When carbon in Immm is calculated with DD-r2SCANH, the calculated bandgap is 1.78 eV. As measured, C (phase not stated) has a band gap of 5.48 eV (extrapolated to 0 K).
When Zn$_{2}$Ta$_{2}$NF$_{11}$ in Cmme is calculated with HSE06, the calculated bandgap is 5.09 eV.
When CsTaAs$_{2}$O$_{6}$ in Cm is calculated with r²SCAN, the calculated bandgap is 3.51 eV.
When Sr2ZnGaAsO3 in P4/nmm is calculated with HSE06, the calculated bandgap is 0.95 eV.
We ran DD-RSH-CAM with spin-orbit coupling on CuAlSi2N4 in I-4 and found that its calculated bandgap is 4.35 eV.
When rubidium iodate in R3m is calculated with an optimally tuned hybrid with spin-orbit coupling, the calculated bandgap is 4.76 eV. When it is measured, the optical gap is 4.0 eV (at an unstated temperature).
When HgBe$_{2}$Se$_{3}$ in C222$_{1}$ is calculated with an optimally tuned hybrid with spin-orbit coupling, the calculated bandgap is 2.78 eV.
We ran DD-RSH-CAM with spin-orbit coupling on CaCu$_{2}$Se$_{2}$ in P$\bar{3}$m1 and found that its calculated bandgap is 2.32 eV.